With DFT-LDA, we obtain for rhombohedral cadmium tin nitride (R3m) (fixed ZnSnN2 cell) (remark: without LO-TO splitting) a highest Γ-point phonon frequency of 770 cm^-1.

Calculations on MgCu2-type lanthanum dialuminide with DFT (PBEsol) (remark: without LO-TO splitting) yield a highest Γ-point phonon frequency of 329 cm^-1.

In experiments on unstrained CdF2 (Fm-3m), the highest zone-centre phonon is 315 cm⁻¹ (300 K, Raman scattering). With DFT (PBEsol), we obtain for fluorite cadmium fluoride (under uniaxial strain of -3% in the [110] direction) (remark: without LO-TO splitting) a highest Γ-point phonon frequency of 311 cm^-1.

Calculations on orthorhombic SrCoOSe (Cmcm) with SevenNet-l3i5 (machine-learned potential) (remark: without LO-TO splitting) yield a highest Γ-point phonon frequency of 532 cm^-1.

With DFT (PBEsol), we obtain for orthorhombic AgAuS (Cmcm) (remark: without LO-TO splitting) a highest Γ-point phonon frequency of 289 cm^-1.

With PET-OMat-S (machine-learned potential), we obtain for tetragonal Y2In3N5 (I4/mmm) (remark: without LO-TO splitting) a highest Γ-point phonon frequency of 558 cm^-1.

With r2SCAN meta-GGA, we obtain for monoclinic SnZn3O4 (C2/m) (remark: without LO-TO splitting) a highest Γ-point phonon frequency of 497 cm^-1.

Measurements on PbSe (Fm-3m) find a zone-centre TO phonon of 44 cm⁻¹ (NaCl type, 77 K). With DFT (PBE), we obtain for rock-salt lead selenide (Fm-3m) (remark: without LO-TO splitting) a highest Γ-point phonon frequency of 32 cm^-1.

Calculations on monoclinic ordered ZnSe0.4Te0.6 (C2/m) with PET-OMAD-S (machine-learned potential) (remark: without LO-TO splitting) yield a highest Γ-point phonon frequency of 162 cm^-1.

Calculations on Ag9CuIn2Sn4 (Cm) with MACE-MPA-0 (machine-learned potential) (remark: without LO-TO splitting) yield a highest Γ-point phonon frequency of 143 cm^-1.

Calculations on hcp Ru (P63/mmc) (+1% biaxial strain in the (0001) plane) with DFT (PBEsol) (remark: without LO-TO splitting) yield a highest Γ-point phonon frequency of 270 cm^-1.

Calculations on orthorhombic ordered Ge0.375Si0.625 (Cmm2) (under uniaxial strain of +1.6% in the [010] direction) with DFT (PBEsol) (remark: without LO-TO splitting) yield a highest Γ-point phonon frequency of 481 cm^-1.

Experiment gives ScN (Fm-3m) a highest zone-centre phonon of 340.7 cm⁻¹ (film, spectroscopic ellipsometry). Calculations on rock-salt scandium nitride (Fm-3m) (-3% equibiaxial strain in (001), other strain components zero) with DFT (PBE) (remark: without LO-TO splitting) yield a highest Γ-point phonon frequency of 387 cm^-1.

With PET-MAD-S 1.6 (machine-learned potential), we obtain for tetragonal Li2MgZrO4 (I-4m2) (+1.6% strain along the [001] axis, no transverse cell relaxation) (remark: without LO-TO splitting) a highest Γ-point phonon frequency of 538 cm^-1.

With PET-MAD-S 1.6 (machine-learned potential), we obtain for rhombohedral CaGaScN2 (R3m) (remark: without LO-TO splitting) a highest Γ-point phonon frequency of 605 cm^-1.

With DFT (PBEsol), we obtain for thortveitite-type In2Ge2O7 (C2/m) (+2% uniaxial strain along [010], other dimensions held) (remark: without LO-TO splitting) a highest Γ-point phonon frequency of 966 cm^-1.

With SevenNet-0 (machine-learned potential), we obtain for tetragonal K5NBr2 (P4/mmm) (remark: without LO-TO splitting) a highest Γ-point phonon frequency of 170 cm^-1.

With MACE-MPA-0+D3(BJ) (machine-learned potential), we obtain for rhombohedral Sc2SeTe2 (R3m) (remark: without LO-TO splitting) a highest Γ-point phonon frequency of 247 cm^-1.

With DFT (PBEsol), we obtain for delafossite ScAgO2 (R-3m) (remark: without LO-TO splitting) a highest Γ-point phonon frequency of 635 cm^-1.

Calculations on Cu2InScO4 (P-3m1) (on the lattice of Cu2InAlO4) with DFT (PBE) (remark: without LO-TO splitting) yield a highest Γ-point phonon frequency of 766 cm^-1.

In experiments on Ag2WO4 (Fd-3m), the highest zone-centre phonon is 912 cm⁻¹ (powder, micro-Raman). Calculations on Ag2WO4 (Fd-3m) with DFT (PBEsol) (remark: without LO-TO splitting) yield a highest Γ-point phonon frequency of 879 cm^-1.

Calculations on tetragonal ZrSnSe4 (P-4m2) with SevenNet-l3i5 (machine-learned potential) (remark: without LO-TO splitting) yield a highest Γ-point phonon frequency of 192 cm^-1.

Experimentally, Si0.5Ge0.5 (diamond-type random alloy, Fd-3m) has a highest zone-centre phonon of 490 cm⁻¹ (film, 300 K, Raman scattering). Calculations on zinc-blende Si0.5Ge0.5 (F-43m) (+1.6% equibiaxial strain in (110), other strain components zero) with PET-MAD-S 1.6 (machine-learned potential) (remark: without LO-TO splitting) yield a highest Γ-point phonon frequency of 400 cm^-1.

Calculations on IrCu2 (P-3m1) (-4.5% biaxial strain in the (0001) plane, other dimensions held) with CHGNet 0.3.0 (machine-learned potential) (remark: without LO-TO splitting) yield a highest Γ-point phonon frequency of 265 cm^-1.

Calculations on a sheet of TaWS4 (+1.5% uniaxial strain in its plane, at right angles to a shortest lattice vector, other dimensions held) with MACE-MPA-0 (machine-learned potential) (remark: without LO-TO splitting) yield a highest Γ-point phonon frequency of 383 cm^-1.

With PET-MAD-S 1.6 (machine-learned potential), we obtain for A15 Ti3Au (+1.6% equibiaxial strain in (001), other strain components zero) (remark: without LO-TO splitting) a highest Γ-point phonon frequency of 294 cm^-1.

Experimentally, unstrained Si (4-layer polytype, P63/mmc) has a highest zone-centre phonon of 516 cm⁻¹ (powder, Raman at room temperature). Calculations on lonsdaleite silicon (ε_biax = +4.5% in the (0001) plane) with SCC-DFTB (tight binding) (remark: without LO-TO splitting) yield a highest Γ-point phonon frequency of 493 cm^-1.

With PET-OMat-S (machine-learned potential), we obtain for titanium nitride (ε_biax = +1.5% in the (110) plane) (remark: without LO-TO splitting) a highest Γ-point phonon frequency of 483 cm^-1.

Calculations on orthorhombic GeSi5 (Imm2) (at p = 2 GPa) with GFN1-xTB (tight binding) (remark: without LO-TO splitting) yield a highest Γ-point phonon frequency of 459 cm^-1.

Calculations on trigonal Al2ScLuO6 (P3m1) with SevenNet-l3i5 (machine-learned potential) (remark: without LO-TO splitting) yield a highest Γ-point phonon frequency of 851 cm^-1.

Calculations on orthorhombic In2AlAsSb2 (Imm2) (ε_biax = -3% in the (001) plane) with SevenNet-0 (machine-learned potential) (remark: without LO-TO splitting) yield a highest Γ-point phonon frequency of 307 cm^-1.

Calculations on monoclinic Bi3V3N8 (Pm) with PET-OMat-S (machine-learned potential) (remark: without LO-TO splitting) yield a highest Γ-point phonon frequency of 910 cm^-1.